DFT results

| Crystal | Space group | System | measured | Method | Result |
|---|---|---|---|---|---|
| B2 RuAl | Pm-3m | under biaxial strain of +1% in the (111) plane | unstrained RuAl (Pm-3m): volume = 13.39 Å³/atom (diffraction) | DFT-PBEsol | cell volume per atom 13 A^3/atom |
| Sc3Y2Al3N8 | Cm | -2.4% biaxial strain in the (010) plane | - | DFT-PBE | harmonic mean of the directional hole effective masses 0.530 m_0; strain-induced change in total energy 14.15 meV per atom; average in-plane stress (tensile positive) -8.551 GPa |